Computed values

According to MS-B86bl, anatase-type ZrO2 (space group I41/amd) (+2.4% biaxial strain in the (110) plane, other dimensions held) has a total energy per atom referenced to zero strain of 17.46 meV per atom and a half-trace of the in-plane stress tensor (compression negative) of 8.073 GPa. At the PBEsol level, GaAlBP3 (space group P3m1) (at 16 GPa) shows a mean atomic volume of 15.2 Å³ per atom. At the OFR2 level, KSrHf$_2$O$_6$ (space group P4/mmm) shows a mean atomic volume of 13.9 Å³ per atom. At the LDA level, ScHfTi$_2$C$_4$ (space group P2/m) shows a DOS within ~0.2 eV of E$_F$ of 0.286 states/eV per atom. At the HSE06+D3(BJ) level, N$_2$SeS$_2$O$_2$ (space group C2/c) shows a mean atomic volume of 17.9 Å³ per atom. According to PBEsol, Ba$_2$TaNbO$_6$ (space group Fm$\bar{3}$m) has an aggregate compressional wave velocity V$_P$ of 6.364 km/s, a polycrystalline transverse sound velocity of 3.509 km/s and a Debye temperature from elastic constants of 488.7 K. At the r2SCAN level, RhCu$_2$Al$_4$ (space group Cmmm) shows a compression modulus of 141 GPa. At the PBEsol level, ZrVN (space group P3m1) (remark: doubtful) shows an in-plane Drude plasma frequency of 2.296 eV. According to evGW0@r2SCAN, CaF$_2$ (space group Fm$\bar{3}$m) (-2.25% strain along the [111] axis, no transverse cell relaxation) has a calculated minimum vertical band gap of 11.70 eV. As measured, unstrained CaF2 (Fm-3m) has a smallest direct gap of 12.1 eV (far-UV reflectance). At the PET-MAD-S 1.6 (machine-learned potential) level, Rb$_2$CN$_2$ (space group C2/m) (remark: without LO-TO splitting) shows a top zone-centre optical mode of 1955 cm^-1. At the PET-OMat-S (machine-learned potential) level, β-cristobalite-type GeO$_2$ (space group I$\bar{4}$2d) shows a mean atomic volume of 16.7 Å³ per atom. When GeO2 (P42/mnm) is measured, the volume is 9.23 Å³/atom (diffraction). At the HISS level, SrCaTi$_2$O$_6$ (space group Imm2) (remark: doubtful: it includes the strain energy of another functional's geometry) shows an alloy formation enthalpy from the Imma parent compounds CaTiO$_3$ and SrTiO$_3$ of 10.53 meV per atom. At the PET-MAD-S 1.6 (machine-learned potential) level, Mg$_4$Se$_3$Te (space group Cm) (remark: without LO-TO splitting) shows a top zone-centre optical mode of 309 cm^-1. According to PET-MAD-S 1.6 (machine-learned potential), Rb2N3I (space group P4/mbm) has a heat of formation of -0.78 eV atom⁻¹. At the BLYP level, Ba$_3$InO (space group Pm$\bar{3}$m) (+3% biaxial strain parallel to (001)) shows a mean atomic volume of 36.7 Å³ per atom. At the rVV10 level, HfS$_2$BrCl (space group P1) shows a reciprocal of the direction-averaged inverse hole effective mass of 1.741 m_e, a Hill shear modulus of 13.97 GPa, a VRH Young's modulus of 35.40 GPa, a highest Γ-point phonon frequency of the simulation cell of 512.5 cm^-1, an alloy formation enthalpy from the P$\bar{1}$ parent compounds HfS$_2$Br$_2$ and HfS$_2$Cl$_2$ of 5.309 meV per atom and a ν$_H$ of 0.267. At the r2SCAN level, MgCdSTe (space group R3m) shows a heat of formation of -0.99 eV atom⁻¹. At the RPA@r2SCAN level, HfSi4C5 (space group P3m1) shows a heat of formation of -0.20 eV atom⁻¹. According to PBEsol, YTiNi$_4$Ga$_2$ (space group P$\bar{6}$m2) (in the YScNi$_4$Ga$_2$ lattice) has an e-ph resistivity at room temperature (I ∥ ab) of 27.94 μΩ·cm, an e-ph resistivity at room temperature (I ∥ c) of 83.68 μΩ·cm, an electron-phonon coupling parameter of 0.471 and an electron mean free path at room temperature of 3.687 nm. According to HSE06, YCu$_3$Ge (space group P4mm) has a compression modulus of 99 GPa. At the r2SCAN+rVV10 level, W$_2$SnSe$_3$S$_2$Te (space group Cm) shows an alloy formation enthalpy from the Cm parent compounds W$_2$SnS$_5$Te and W$_2$SnSe$_5$Te of -3.788 meV per atom. According to r2SCAN+SOC, Mg2RhAl2In (space group C2/m) has a DOS within ~0.4 eV of E$_F$ of 0.335 states/eV per atom. At the r2SCAN level, RbBrF$_2$ (space group R$\bar{3}$m) (biaxially strained by -2.25% in the (0001) plane, cell otherwise fixed) (remark: without LO-TO splitting) shows a top zone-centre optical mode of 464 cm^-1. According to BEEF-vdW, MgSc$_2$Ta (space group Cmmm) has a DOS within ~0.2 eV of E$_F$ of 1.199 states/eV per atom and a mean Fermi speed of 2.441 10⁵ m/s.